Crystal; Space group; Case; Method; Result; lab value
PbSiCSn; Pmm2; ε_[010] = +2%, uniaxial; rev-vdW-DF2; "longest Si bond length in the first coordination shell 1.837 Å; average transverse strain -0.321 %"; -
B2 AuMg; -; -; PBE; "density of states within about 0.2 eV of the Fermi energy 0.281 states/eV per atom; avg. Fermi velocity v_F 13.61 10⁵ m/s"; -
RuNi intermetallic; R-3m; -; revTPSS; "density of states within about 0.2 eV of the Fermi energy 1.205 states/eV per atom; avg. Fermi velocity v_F 3.968 10⁵ m/s"; -
SrMgO2 (strontium magnesium oxide); Pnma; -; PBE; K_0 66 GPa; -
rock-salt magnesium sulphide; -; -; PBE+D3(BJ); CBM effective mass 0.35 m_0; -
Pb3ZnS4 (lead zinc sulfide); R-3m; -; MS2; calculated E_gap 0.2 eV; -
wurtzite zinc(II) selenide; -; -; LDA; "Hill shear modulus 30.61 GPa; Hill Young's modulus E_H 80.31 GPa; elastic stiffness constant C11 114.6 GPa; elastic stiffness constant C12 54.52 GPa; elastic stiffness constant C13 41.74 GPa"; ZnSe (F-43m): shear modulus 29.1 GPa, Young's modulus 71 GPa (polycrystal)
IrRuSi2 (iridium ruthenium silicide); Pmn2_1; -; PBE; volume per atom 14 Å³ per atom; -
FeCoPdNi intermetallic; Pmm2; -; MACE-MPA-0 (machine-learned potential); formation energy per atom 0.0 eV per atom; -
Ti2RbPCl6; P4/mmm; same cell size and shape as RbZr2PCl6; LDA; "density of states within about 0.2 eV of the Fermi energy 1.637 states/eV per atom; spin polarization near the Fermi level 30.45 %; highest spin moment of any atom 1.203 μB"; -
T2-MgAl2C2; P-3m1; -2.4% biaxial strain in the (11-20) plane, other dimensions held; GLLB-SC; calculated E_gap 3.1 eV; -
ordered Na0.5Li0.5AlO2; Pc; +1% (100) biaxial strain; MACE-MPA-0 (machine-learned potential); "strain energy per atom 0.870 meV atom⁻¹; avg. in-plane stress (+ = tension) 1.074 GPa"; -
BiSbSeTe2; C2/m; +1.6% biaxial strain in the (100) plane; r2SCAN+D3(BJ); volume per atom 32 Å³ per atom; -
potassium chloride; -; -; PBEsol; "Hill shear modulus 10.24 GPa; Hill Young's modulus E_H 26.14 GPa; elastic stiffness constant C11 45.96 GPa; elastic stiffness constant C12 6.20 GPa; elastic stiffness constant C44 6.35 GPa"; shear modulus 9.6 GPa (polycrystal, 298 K), Young's modulus 24 GPa (298 K, forged single crystal), C11 40.32 GPa (single crystal), C12 6.6 GPa (rocksalt), C44 6.2 GPa (rock-salt, single crystal, 293 K)
ordered Ge0.5Si0.5O2; P2; same cell size and shape as SnSiO4; PBEsol; static relative permittivity 6; -
GePtS2Se2; P3m1; +3% biaxial strain in the (0001) plane; PBE+D3(BJ); volume per atom 20 Å³ per atom; -
InGaGe; P63/mmc; -; PBE+D3; volume per atom 23 Å³ per atom; -
CsCl-type AlIr; -; -; r2SCAN; formation energy per atom -1.1 eV per atom; formation enthalpy -0.961 eV per atom (give or take 0.018, by direct synthesis calorimetry)
ordered Sn0.5Ge0.5Se2; P-3m1; -; PBE+D3(BJ); formation energy per atom -0.2 eV per atom; -
Hf3NiSi4 (hafnium nickel silicide); Pm; +1.5% (010) biaxial strain; PBE; volume per atom 17 Å³ per atom; -
InCuPI; I2_12_12_1; under +4.5% shear between [010] and [001]; revPBE; "strain energy per atom 2.026 meV atom⁻¹; tangential stress 0.508 GPa"; -
Mn2AsCl; P4mm; -; PBE; magnetic moment per atom 0.0 μ_B/atom; -
GaIn2As3; Cmcm; at 6 GPa; PBE; volume per atom 21 Å³ per atom; -
TaWSi4 (tantalum tungsten silicide); C2/m; -; r2SCAN; density of states within about 0.2 eV of the Fermi energy 0.226 states/eV per atom; -